DFT results

compound	symmetry	case	method	theoretical band gap [eV]	experiment
Mo (molybdenum)	-	(001) film, ~11 Å thick, outermost Mo replaced by Ta	DFT-PBEsol	0.00	-
Cs<sub>2</sub>Mg<sub>2</sub>Br<sub>3</sub>I<sub>3</sub>	Pm	-	DFT-r2SCAN	4.35	-
Ga2AlP3	P3m1	(11-20) surface, 5.8 Å film	HSE06@PBE	1.21	-
CuPt-ordered InGaP2	R3m	(11-20) surface, 8.0 Å film	HSE06@PBE	1.96	bulk InGaP2 (R3m): band gap 1.8 eV (spontaneously ordered sample, approximate value)
RhIrO<sub>4</sub>	Cmmm	(010) slab, 12.7 Å thin film	DFT-PBE	0.00	-
SiSn	F-43m	(110) surface, 10.7 Å film, hydrogen-capped	DFT-PBEsol	0.90	-
CuCrS<sub>2</sub> (copper chromium disulfide)	R3m	-	DFT-r2SCAN	0.55	CuCrS2 (R3m): band gap 0.83 eV (nanostructure, UV-vis-NIR absorption)
In<sub>3</sub>Ga<sub>3</sub>S<sub>2</sub>Se<sub>4</sub>	Cm	-	r²SCAN+D3(BJ)	0.96	-
4H-Ge	P63/mmc	(0001) surface, 19.7 Å film, hydrogen-capped	DFT-PBE	0.00	-
Sc4InN5	C2/m	-	revPBE	0.75	-
CuCl (copper monochloride)	P4<sub>2</sub>/ncm	sheet, 2-layer-thick film	DFT-HSE06	3.87	bulk CuCl (sphalerite, F-43m): band gap 3.4 eV (4.2 K, direct)
LuTe (lutetium monotelluride)	P6<sub>3</sub>/mmc	-	DFT-PBE	0.00	-